compound  system  method  average volume per atom [Å3/atom]  observed
α-silicon nitride  +3% biaxial strain in the (0001) plane  SevenNet-l3i5 (machine-learned potential)  11.2  unstrained Si3N4 (P31c): volume = 10.49 Å³/atom (diffraction)